Calculated properties

[PBE+D3(BJ)] β-InSe [P63/mmc], at 1.5 GPa (remark: without LO-TO splitting): maximum zone-center phonon frequency (no LO-TO splitting) = 233 cm⁻¹ [observed: InSe (P63/mmc) at ambient pressure: highest zone-centre phonon = 226.7 cm⁻¹ (single crystal, Raman)]
[PBE+D3] Al2AsP [P3m1] (remark: without LO-TO splitting): maximum zone-center phonon frequency (no LO-TO splitting) = 416 cm⁻¹
[CHGNet 0.3.0 (machine-learned potential)] Al3PAs2 [Imm2], at a pressure of 3 GPa (remark: without LO-TO splitting): maximum zone-center phonon frequency (no LO-TO splitting) = 312 cm⁻¹
[LDA] SnSiO4 [Cmmm], +2.4% (001) biaxial strain, out-of-plane dimension fixed (remark: without LO-TO splitting): maximum zone-center phonon frequency (no LO-TO splitting) = 783 cm⁻¹
[PBE] zincite (zinc monoxide) (remark: without LO-TO splitting): maximum zone-center phonon frequency (no LO-TO splitting) = 516 cm⁻¹ [observed: highest zone-centre phonon = 552 cm⁻¹ (the silent B1 mode, at 10 K, by inelastic neutron scattering, on a single crystal)]
[PW91] ScAlN2 [R-3m] (remark: without LO-TO splitting): maximum zone-center phonon frequency (no LO-TO splitting) = 671 cm⁻¹
[PET-MAD-S 1.6 (machine-learned potential)] Ag5FI4 [I4/mmm] (remark: without LO-TO splitting): maximum zone-center phonon frequency (no LO-TO splitting) = 187 cm⁻¹
[PET-OMat-S (machine-learned potential)] MgZnO2 [P-4m2] (remark: without LO-TO splitting): maximum zone-center phonon frequency (no LO-TO splitting) = 592 cm⁻¹
[r2SCAN] trigonal tellurium [P3121], biaxial ε_∥ = -2%, (0001) plane (remark: without LO-TO splitting): maximum zone-center phonon frequency (no LO-TO splitting) = 140 cm⁻¹ [observed: unstrained Te (P3221): highest zone-centre phonon = 141 cm⁻¹ (Raman at room temperature)]
[SevenNet-l3i5+D3(BJ) (machine-learned potential)] Al4Te2SeS [P3m1] (remark: without LO-TO splitting): maximum zone-center phonon frequency (no LO-TO splitting) = 493 cm⁻¹
[CHGNet 0.3.0 (machine-learned potential)] LaSbAl2O6 [R32] (remark: without LO-TO splitting): maximum zone-center phonon frequency (no LO-TO splitting) = 679 cm⁻¹
[MACE-MPA-0 (machine-learned potential)] TaSi5C6 [Pm] (remark: without LO-TO splitting): maximum zone-center phonon frequency (no LO-TO splitting) = 750 cm⁻¹
[PBEsol] SrCdF4 [R-3m], at a pressure of 8 GPa (remark: without LO-TO splitting): maximum zone-center phonon frequency (no LO-TO splitting) = 371 cm⁻¹
[PBE] zirconium disulphide (ZrS2), freestanding sheet, uniaxial Δa/a_0 = +1.5%, with a the shortest lattice vector (remark: without LO-TO splitting): maximum zone-center phonon frequency (no LO-TO splitting) = 329 cm⁻¹
[PBEsol] Al4AsP3 [P-43m] (remark: without LO-TO splitting): maximum zone-center phonon frequency (no LO-TO splitting) = 424 cm⁻¹
[PBE] Sc2InAlO6 [R3] (remark: without LO-TO splitting): maximum zone-center phonon frequency (no LO-TO splitting) = 639 cm⁻¹
[MACE-MPA-0 (machine-learned potential)] HfTa2WC4 [R3m] (remark: without LO-TO splitting): maximum zone-center phonon frequency (no LO-TO splitting) = 675 cm⁻¹
[SevenNet-0 (machine-learned potential)] C11b niobium disilicide [I4/mmm] (remark: without LO-TO splitting): maximum zone-center phonon frequency (no LO-TO splitting) = 261 cm⁻¹
[r2SCAN+D3(BJ)-ATM] In3AlP4 [P-43m], biaxial ε_∥ = +2.4%, (001) plane (remark: without LO-TO splitting): maximum zone-center phonon frequency (no LO-TO splitting) = 389 cm⁻¹
[PBEsol] LaRu2Ge2 [I4/mmm], biaxial ε_∥ = +2%, (110) plane (remark: without LO-TO splitting): maximum zone-center phonon frequency (no LO-TO splitting) = 283 cm⁻¹
[PET-OMat-S (machine-learned potential)] Al4AsSb3 [P-43m] (remark: without LO-TO splitting): maximum zone-center phonon frequency (no LO-TO splitting) = 341 cm⁻¹
[PBE+D3(BJ)] Y2S2Se [P-3m1] (remark: without LO-TO splitting): maximum zone-center phonon frequency (no LO-TO splitting) = 303 cm⁻¹
[PBE] SiGe [R-3m], ε = +3% along [11-20], all other strain components zero (remark: without LO-TO splitting): maximum zone-center phonon frequency (no LO-TO splitting) = 454 cm⁻¹ [observed: Si0.5Ge0.5 (diamond-type random alloy, Fd-3m): highest zone-centre phonon = 490 cm⁻¹ (film, 300 K, Raman scattering)]
[GFN1-xTB (tight binding)] hcp Cu [P63/mmc], +1.6% biaxial strain in the (0001) plane, other dimensions held (remark: without LO-TO splitting): maximum zone-center phonon frequency (no LO-TO splitting) = 139 cm⁻¹
[PET-OMat-S (machine-learned potential)] Ti3Ir3GeSi2 [P-62m] (remark: without LO-TO splitting): maximum zone-center phonon frequency (no LO-TO splitting) = 425 cm⁻¹
[PET-OMAD-S (machine-learned potential)] MoSSe, freestanding sheet, biaxial in-plane strain ε = -1% (remark: without LO-TO splitting): maximum zone-center phonon frequency (no LO-TO splitting) = 426 cm⁻¹
[PBE+D3(BJ)] Pt3S2Se4 [C2/m], biaxial ε_∥ = -2.4%, (001) plane (remark: without LO-TO splitting): maximum zone-center phonon frequency (no LO-TO splitting) = 325 cm⁻¹
[PET-OMat-S (machine-learned potential)] Ag3Zn3Si2 [Pmm2] (remark: doubtful: it relaxed to a cell whose proportions differ from the given one's by over 8%; without LO-TO splitting): maximum zone-center phonon frequency (no LO-TO splitting) = 216 cm⁻¹
[PBE] V6CuNi [Pm-3] (remark: without LO-TO splitting): maximum zone-center phonon frequency (no LO-TO splitting) = 320 cm⁻¹
[MACE-MPA-0 (machine-learned potential)] Hg3Zn3Ga2 [Amm2] (remark: without LO-TO splitting): maximum zone-center phonon frequency (no LO-TO splitting) = 138 cm⁻¹
[r2SCAN] LiIn2 [P-3m1] (remark: without LO-TO splitting): maximum zone-center phonon frequency (no LO-TO splitting) = 312 cm⁻¹
[MACE-MPA-0 (machine-learned potential)] copper aluminum dioxide (CuAlO2) [P3m1] (remark: without LO-TO splitting): maximum zone-center phonon frequency (no LO-TO splitting) = 786 cm⁻¹ [observed: CuAlO2 (rhombohedral delafossite, R-3m): highest zone-centre phonon = 767.2 cm⁻¹ (Raman spectroscopy)]